DFT results

| compound | symmetry | case | functional | remark | result | lab value |
|---|---|---|---|---|---|---|
| tetragonal Br6 Cs2 Pb1 Sn1 | P4/mmm, no. 123 | +3.6% uniaxial strain parallel to [100] | CHGNet 0.3.0 (machine-learned potential) | - | volume per atom 43 A^3/atom | - |
| trigonal As1 B1 Ga1 Sb1 | P3m1, no. 156 | - | DFT-PBEsol | - | lowest optical-branch frequency at the BZ center (negative for an imaginary mode) 28.41 cm^-1 | - |
| tetragonal ordered Mg₀.₅Zn₀.₅O | P4̄m2, no. 115 | (100) plane strained biaxially by +2.4% | PET-MAD-S 1.6+D3(BJ) (machine-learned potential) | without LO-TO splitting | ω_max(Γ) 534 cm^-1 | - |
| alpha-gallium phosphate | - | - | PBE0@PBE | - | calculated band-gap energy 7.1 eV | band gap 7.1 eV |
| 2H β-gallium selenide | - | (0001) plane strained biaxially by -1.2% | PBE+D3(BJ) | - | cell parameter a 3.732 Å; cell length c 16.06 Å; density ρ 5.098 g/cm^3; mean nearest-neighbor separation 2.459 Å; minimum first-shell distance around Ga 2.449 Å; longest Ga bond length in the first coordination shell 2.470 Å | unstrained GaSe (hexagonal, P63/mmc): a = 3.755, c = 15.94 Å, density 5.03 g/cm³ |
| ordered Sn₀.₅Ge₀.₅Se | - | sheet, uniaxial ΔL/L0 = +1.6% along the in-plane direction orthogonal to a shortest lattice vector | DFT-PBE | doubtful | electron affinity χ 3.3 eV | - |
| hexagonal B1 Ga1 Sb1 Ti6 | P6̄, no. 174 | - | DFT (LDA) | - | DOS within ~0.2 eV of EF 0.695 states/eV per atom | - |
| TaNb3P4 | Pmm2 | -1.2% biaxial strain in the (010) plane | DFT-r2SCAN | - | volume per atom 16 A^3/atom | - |
| Mg6ZnO7 | R-3m | +1% biaxial strain in the (11-20) plane | DFT-PBE | - | cell length c 52.14 Å; density ρ 3.905 g/cm^3; mean nearest-neighbor separation 2.131 Å; minimum first-shell distance around O 2.118 Å; longest O bond length in the first coordination shell 2.187 Å; out-of-plane strain normal to (112̄0) -0.449 % | - |
| ilmenite-type MgSnO3 | R-3 | - | DFT (LDA) | - | harmonic average of the effective mass of holes over crystal directions 1.803 m₀ | - |
| trigonal ordered Mg₀.₅Zn₀.₅S₀.₇₅Se₀.₂₅ | P3m1, no. 156 | same cell size and shape as Cd₂Zn₂S₃Se | PET-OMat-S (machine-learned potential) | - | Hill shear modulus 22.94 GPa; Young's modulus E in the Hill approximation 58.43 GPa; elastic modulus C11 76.83 GPa; elastic modulus C12 30.11 GPa; elastic modulus C13 21.57 GPa; elastic modulus C33 87.13 GPa | - |
| CuSbS2 | Pnma | +3.6% shear strain between [100] and [001] | DFT-HSE06 | - | calculated smallest valence-to-conduction band gap at the same k-point 1.776 eV | unstrained CuSbS2 (Pnma): smallest direct gap 1.6 eV (300 K, optical absorption) |
| monoclinic Ga1 In2 P3 | Cc, no. 9 | - | DFT-r2SCAN | doubtful: it includes the strain energy of another functional's geometry | heat of formation -0.4 eV/atom | - |
| ordered Ge₀.₅Sn₀.₅Cl₂ | - | sheet | DFT-PBEsol | - | calculated smallest valence-to-conduction band gap at the same k-point 2.734 eV | - |
| ZrSiC2 | P-6m2 | - | rev-vdW-DF2 | without LO-TO splitting | ω_max(Γ) 768 cm^-1 | - |
| monoclinic Cu1 O4 Zn3 | Pm, no. 6 | - | MACE-MPA-0 (machine-learned potential) | - | heat of formation -1.3 eV/atom | - |
| rhombohedral Al1 Au1 Te2 | R3m, no. 160 | - | DFT-PBEsol | - | cell parameter a 4.462 Å; cell length c 20.99 Å; density ρ 6.593 g/cm^3; mean nearest-neighbor separation 2.638 Å | - |
| trigonal Cr1 Mo2 N4 W1 | P3m1, no. 156 | (0001) plane strained biaxially by -1% | MACE-MPA-0 (machine-learned potential) | - | E_strain 4.617 meV per atom; mean biaxial stress (tension positive) -7.854 GPa | - |
| orthorhombic Cd2 S2 Se1 Zn1 | Imm2, no. 44 | -3.6% axial strain along [010] at fixed cross-section | HSE06@PBE | - | calculated smallest valence-to-conduction band gap at the same k-point 2.123 eV | - |
| ZnSiO3 | R32 | -1% biaxial strain in the (0001) plane | MACE-MPA-0 (machine-learned potential) | - | E_strain 2.661 meV per atom; mean biaxial stress (tension positive) -4.756 GPa | - |
| Ba2CuMoSe6 | I4/m | - | DFT-PBEsol | - | volume per atom 25 A^3/atom | - |
| tetragonal C2 Co3 Mg2 Ni3 | P4̄m2, no. 115 | - | PET-OMat-S (machine-learned potential) | - | elastic modulus C44 60.04 GPa | - |
| hexagonal ordered AlSe₀.₅S₀.₅ | P6̄m2, no. 187 | pressurized to 2 GPa | PBE+D3(BJ) | - | εs 9 | - |
| rhombohedral ordered Zr₀.₅Ti₀.₅N | R3̄m, no. 166 | (0001) plane strained biaxially by -1% | DFT-PBEsol | - | volume per atom 10 A^3/atom | - |